First-principles data

Ti₃NiGa₂N [Fd3̄m] was studied in r2SCAN, where its volume equals 12.8 Å³ per atom.

Within r2SCAN+rVV10, C22H30FeO4 [P-1] is found to have a volume of 8.4 Å³ per atom.

FePd₃Pt₁₂ [P4/mmm] was studied in r2SCAN, where its volume equals 15.1 Å³ per atom.

Within r2SCAN, Sr₂MgRh₄As₃ [P4̄m2] is found to have a volume of 18.7 Å³ per atom.

Ac₂Pa₂O₇ [Fd3̄m] was studied in r2SCAN, where its volume equals 16.5 Å³ per atom.

Within r2SCAN+U, Na₂CoGeO₄ [Pmn2₁] is found to have a volume of 13.3 Å³ per atom. Experimentally, Na2CoGeO4 (Pc) has a volume of 13.38 Å³/atom (diffraction).

Within r2SCAN+rVV10, Cu₆TaNbTe₈ [P4̄m2] is found to have a volume of 25.7 Å³ per atom.

Within r2SCAN+rVV10, Ba2AmS6 [P42/nmc] is found to have a volume of 25.8 Å³ per atom.

Cu₂PuO₂(PO₄)₂ [C2/m] was studied in r2SCAN, where its volume equals 13.1 Å³ per atom.

UBrClF [R3m] was studied in r2SCAN+rVV10, where its volume equals 24.8 Å³ per atom.

Within r2SCAN+rVV10, Y₆InTe₅ [C2/m] is found to have a volume of 29.2 Å³ per atom.

Within r2SCAN+rVV10, C18H14O2 [P-1] is found to have a volume of 8.9 Å³ per atom.